First-principles data

Within DFT (PBEsol), HgTe in F$\bar{4}$3m (remark: doubtful) is found to have a Hill-averaged shear modulus G$_{H}$ of 11.49 GPa, an E$_{Hill}$ of 31.59 GPa, an elastic tensor component C$_{11}$ of 50.22 GPa, an elastic tensor component C$_{12}$ of 37.96 GPa, an elastic tensor component C$_{44}$ of 17.47 GPa and a ν (Hill average) of 0.375. Experiment gives it a shear modulus of 14.6 GPa (290 K, Hill average from single-crystal stiffnesses), a Young's modulus of 39.4 GPa (290 K, Hill average from single-crystal stiffnesses), a C11 of 54.8 GPa (zincblende, 290 K), a C12 of 36.76 GPa (single crystal, 290 K, ultrasonic), a C44 of 22.2 GPa and a Poisson's ratio of 0.344 (isotropic average of measured elastic constants).
The (110) facet of B1 AlN (film thickness 15.7 Å) was studied in DFT (LDA) (remark: doubtful: it includes the strain energy of another functional's geometry), where its surface energy σ equals 3.8 J/m².
A neutral Li interstitial in SnGeSb2Te5 in Cm (36-atom cell) was studied in DFT (PBEsol), where its theoretical occupied-unoccupied gap equals 0.000 eV.
The neutral $\mathrm{C_{i}}$ defect in C$_{6}$Si$_{5}$Sn in P3m1 (supercell size: 36 atoms) was studied in DFT (LDA), where its total spin magnetic moment of the cell equals 1.999 μ_B and its largest atomic spin magnetic moment equals 0.697 μ_B.
A sheet of MoSSe in P-3m1 (2 layers) was studied in HSE06@PBE, where its theoretical energy band gap equals 1.7 eV. In the lab, MoSSe (Janus 1H monolayer, P3m1) shows an optical gap of 1.75 eV (monolayer, 77 K, photoluminescence).
The (11$\bar{2}$0) facet of ordered Mg$_{0.5}$Zn$_{0.5}$O in R$\bar{3}$m (film thickness 6.1 Å) was studied in MACE-MPA-0 (machine-learned potential), where its surface energy σ equals 1.7 J/m².
Within DFT (PBEsol), ordered In$_{0.5}$Al$_{0.5}$As$_{0.5}$Sb$_{0.5}$ in R3m is found to have a density of electronic states g(E) within roughly 0.4 eV on either side of the Fermi level of 0.062 states/eV per atom.
The neutral $\mathrm{Vac_{Ge}}$ defect (site 2 of 2) in Ge$_{2}$SbScTe$_{5}$ in P3m1 (supercell size: 36 atoms) was studied in rev-vdW-DF2, where its mean radial displacement of the defect's first coordination shell (positive outward) equals -0.052 angstrom and its largest host-atom relaxation distance equals 0.354 angstrom.
Within DFT (PBEsol), the $\mathrm{Cl_{O}}$ defect (site 1 of 4) in AlO$_{4}$Ta in C2/m (1 of 24 replaced) (remark: doubtful) is found to have a largest atomic spin magnetic moment of 0.146 μ_B.
ordered ZrPtSi$_{1.5}$Ge$_{0.5}$ in Pmm2 was studied in DFT (LDA), where its average volume per atom equals 16 Å³ per atom.
Within DFT (r2SCAN), Ba$_{4}$BrClF$_{4}$I$_{2}$ in I4mm is found to have a CBM effective mass of 0.52 m₀.
The (11$\bar{2}$0) facet of CHfOSr in R3m (film thickness 3.4 Å) was studied in HSE06@PBE, where its IP equals 3.3 eV.
The (010) surface of lautite (CuAsS) in Pnma (5.6 Å film) was studied in DFT (PBEsol), where its surface energy σ equals 0.5 J/m².
Within DFT (PBEsol), ordered Mg$_{0.8}$Zn$_{0.2}$O in C2/m is found to have a direction-averaged hole mass m$_{h}$ (harmonic mean) of 1.211 m₀, a Hill-averaged shear modulus G$_{H}$ of 112.2 GPa and an E$_{Hill}$ of 274.6 GPa.
Within DFT (PBEsol), the (11$\bar{2}$0) facet of BaSn$_{5}$ in P6/mmm (film thickness 8.0 Å) (remark: doubtful) is found to have a density of electronic states g(E) within roughly 0.2 eV on either side of the Fermi level of 0.693 states/eV per atom.
Within DFT (PBEsol), the neutral $\mathrm{Vac_{P}}$ defect in Ga$_{3}$PSb$_{2}$ in P3m1 (supercell size: 24 atoms) is found to have a mean radial displacement of the defect's first coordination shell (positive outward) of -0.524 angstrom and a largest host-atom relaxation distance of 1.992 angstrom.
The neutral $\mathrm{Ge_{Zn}}$ defect in ordered Zn$_{2}$Ge$_{0.5}$Si$_{0.5}$O$_{4}$ in I$\bar{4}$ (supercell size: 28 atoms) was studied in DFT (PBEsol), where its mean radial displacement of the defect's first coordination shell (positive outward) equals 0.117 angstrom and its largest host-atom relaxation distance equals 0.465 angstrom.
1T-PtSSe was studied in PBE+D3(BJ) (remark: doubtful), where its density of electronic states g(E) within roughly 0.2 eV on either side of the Fermi level equals 0.148 states/eV per atom.
The (10$\bar{1}$0) facet of NZr in P6$_{3}$/mmc (film thickness 5.5 Å) was studied in DFT (r2SCAN), where its workfunction equals 3.6 eV. Experimentally, NZr (Fm-3m) has a work function of 3.9 eV.
The (010) facet of Pb$_{3}$SSe$_{2}$ in Immm (film thickness 12.1 Å) was studied in PBE0@PBE, where its electron affinity (EA) equals 2.8 eV.
BaScO2I in Cmcm was studied in HSEsol, where its theoretical lowest direct band-gap energy E$_{dir}$ equals 4.069 eV.
Within PBE+D3(BJ), In2AlGaO6 in Cm (remark: doubtful: it includes the strain energy of another functional's geometry) is found to have a formation enthalpy of -1.9 eV/atom.
Within DFT (r2SCAN), the $\mathrm{Sb_{S}}$ defect (site 4 of 7) in ordered W$_{0.5}$Mo$_{0.5}$S$_{1.75}$Se$_{0.25}$ in Cm (1 of 14 replaced) (remark: doubtful: the moment doesn't fit the electron count, so bands are partly filled on this k-mesh) is found to have a total spin magnetic moment of the cell of 0.793 μ_B and a largest atomic spin magnetic moment of 0.101 μ_B.
Within PBE+D3(BJ), the $\mathrm{Bi_{Se}}$ defect (site 3 of 3) in ordered MoSe$_{1.5}$Te$_{0.5}$ in P3m1 (-1.5% (0001) epitaxial strain, dopant fraction 1/12) is found to have a unit-cell parameter a of 3.281 angstrom, a unit-cell edge length c of 13.30 angstrom, an average distance from the dopant site to its 3 nearest neighbors of 2.846 angstrom and a volume change per atom of 1.944 %.